Computed values

When GaP (P63mc) is measured, the band gap is 2.19 eV (nanostructure, film, 10 K, photoluminescence excitation). Calculations on 2H-GaP with GLLB-SC yield a theoretical electronic band gap of 2.24 eV.
Calculations on orthorhombic Pb2AlTaO6 [Pmm2] with DFT (LDA) yield a theoretical electronic band gap of 1.36 eV.